First-principles data

When CaIrO3 (calcium iridate) [Cmcm] (-0.5% isotropic strain within the (001) plane) is calculated with PET-OMat-S (machine-learned potential), the energy relative to the unstrained cell is 0.607 meV/atom and the mean in-plane stress, positive in tension is -1.710 GPa.

When a sheet of InGaSSe (-1.5% biaxial strain in its plane) is calculated with SevenNet-0 (machine-learned potential), the lowest optical phonon at the zone centre (negative if imaginary) is 34.16 cm⁻¹.

We ran PBE on ZrN (zirconium nitride) [P63/mmc] (ε_biax = -1.5% in the (0001) plane, all other strains zero) and found that its lowest optical phonon at the zone centre (negative if imaginary) is 180.6 cm⁻¹.

We ran LDA on NaH [Fm-3m] (+1% biaxial strain in the (001) plane) and found that its calculated smallest direct gap is 4.474 eV.

When Sc4InN5 [I4/m] (ε_biax = -2.4% in the (100) plane, all other strains zero) is calculated with PBE, the mean in-plane stress, positive in tension is -12.75 GPa.

We ran SevenNet-l3i5 (machine-learned potential) on YTiO3 [R-3c] and found that its volume is 11.8 Å³ per atom. Experimentally, YTiO3 (Pnma) has a volume of 11.55 Å³/atom (293 K, diffraction).

When anatase titanium dioxide (-0.5% uniaxial deformation along [110]) is calculated with PBEsol, the volume is 11.4 Å³ per atom. Experimentally, unstrained TiO2 (I41/amd) has a volume of 11.17 Å³/atom (diffraction).

We ran PBE on V3Mn3Sn2 [Pm] (uniaxial ε_[010] = +2%, ε⊥ = 0) (remark: doubtful) and found that its net moment is 0.61 μB per atom.

When NaLi3H4 [Pmmm] (-1.5% isotropic strain within the (100) plane) is calculated with mBJ, the calculated smallest direct gap is 5.813 eV.

We ran PBE+D3(BJ) on Pd3Bi2AlI2 [I-4m2] and found that its lattice constant a is 3.753 Å, its lattice constant c is 27.86 Å, its density is 8.617 g/cm³ and its mean distance to the nearest neighbour is 2.834 Å.

We ran Tersoff (force field) on SiGe [Ama2] (-2% uniaxial deformation along [010]) (remark: without LO-TO splitting) and found that its top optical phonon is 503 cm⁻¹. As measured, Si0.5Ge0.5 (diamond-type random alloy, Fd-3m) has a highest zone-centre phonon of 490 cm⁻¹ (film, 300 K, Raman scattering).

We ran MACE-MPA-0 (machine-learned potential) on Sr2BiTaO6 [Amm2] and found that its energy of formation is -2.61 eV per atom.

When BaCaMn2O6 [P4/mmm] is calculated with PBE (remark: not the ground state), the volume is 11.5 Å³ per atom.

When WNb2VO8 [Pmmm] is calculated with PBEsol (remark: doubtful: it includes the strain energy of another functional's geometry), the energy of formation is -2.38 eV per atom.

When Ni3Cu3Sn2 [Pm] is calculated with PBE, the volume is 13.7 Å³ per atom.

When Ba2ScTaO6 [P4/mmm] (-3.6% isotropic strain within the (001) plane) is calculated with PBE (remark: doubtful), the mean electronic relative permittivity is 5.056 and the long-wavelength refractive index (mean over directions) is 2.249.

When KGdSeTe [R3m] (+1.5% isotropic strain within the (0001) plane) is calculated with PBE, the strain normal to the (0001) plane is -1.087 %.

When PdCd3 [Pm-3m] is calculated with r²SCAN, the volume is 18.6 Å³ per atom.

When LiAu2Sb2 [I4/mmm] is calculated with PBE, the lattice constant a is 4.644 Å, the lattice constant c is 11.91 Å, the density is 8.331 g/cm³ and the mean distance to the nearest neighbour is 2.950 Å.

When Ba2ZrPbO6 [P4/mmm] is calculated with PBEsol (remark: doubtful), the hole mass (harmonic mean over directions) is 0.825 m_e.

We ran optB86b-vdW on SiC (silicon carbide) [R3m] and found that its density of states within about 0.2 eV of the Fermi level is 0.170 states/eV per atom.

We ran PBE on Ni2SeS [P-6m2] and found that its volume is 14.5 Å³ per atom.

We ran SevenNet-0 (machine-learned potential) on Pt3NiSi4 [Cmc21] (-3% isotropic strain within the (001) plane) and found that its volume is 14.4 Å³ per atom.

When wurtzite boron nitride (ε_biax = +1.6% in the (11-20) plane, all other strains zero) is calculated with PET-OMAD-S (machine-learned potential), the energy relative to the unstrained cell is 8.821 meV/atom and the mean in-plane stress, positive in tension is 14.52 GPa.